formula & space group & case & experiment & functional & remark & E_f [eV per atom] \\
\hline
rhombohedral Ga1 In1 Se2 Te1 & R3m & - & - & MACE-MPA-0 (machine-learned potential) & doubtful: it includes the strain energy of another functional's geometry & -0.36 \\
CuScGaC2 & P-4m2 & - & - & SevenNet-0 (machine-learned potential) & - & 0.40 \\
monoclinic As2 In7 P5 & C2 & ordering with C2 symmetry, 52% of pairs unlike & - & PET-OMAD-S (machine-learned potential) & - & -0.20 \\
CdHgW2O8 & P2 & - & - & GGA-PBEsol & - & -1.73 \\
rhombohedral Ir3 O6 V1 & R3 & - & - & GGA-PBE & - & -0.91 \\
tetragonal Fe1 Pd3 & I4/mmm & - & Fe1 Pd3 (Pm-3m): formation enthalpy = -63.99 kJ/mol (high-temperature direct synthesis calorimetry) & GGA-PBE & - & -0.10 \\
SnSiSSe3 & P3m1 & - & - & PBE+D3(BJ) & - & -0.34 \\
tetragonal Ag1 Al1 C2 Mn6 & P4/mmm & - & - & GGA-PBE & doubtful: it includes the strain energy of another functional's geometry & -0.06 \\
tetragonal ordered Hf0.5Zr0.25Ti0.25S2 & I-42m & - & - & rSCAN & doubtful: it includes the strain energy of another functional's geometry & -1.50 \\
YInGaSb3 & C2/m & - & - & LAK & doubtful: it includes the strain energy of another functional's geometry & -0.15 \\
BN & P-6m2 & - & BN (hexagonal, P63/mmc): formation enthalpy = -254.4 kJ/mol (298 K) & PET-OMAD-S (machine-learned potential) & doubtful: it includes the strain energy of another functional's geometry & -1.36 \\
monoclinic ordered In0.2Sc0.6Al0.2N & Cm & - & - & PET-OMAD-S (machine-learned potential) & - & -1.42 \\
KCoV2O7 & P2/c & - & - & PBE+U & - & -2.12 \\
rhombohedral Hg1 Pb1 S1 Te1 & R3m & - & - & MACE-MPA-0 (machine-learned potential) & doubtful: it relaxed to a cell whose proportions differ from the given one's by over 8% & -0.25 \\
orthorhombic Ba1 Hf1 O6 Pb1 Zr1 & Pmm2 & - & - & GGA-PBEsol & - & -3.04 \\
HfSi3C4 & P3m1 & - & - & SevenNet-0 (machine-learned potential) & - & -0.22 \\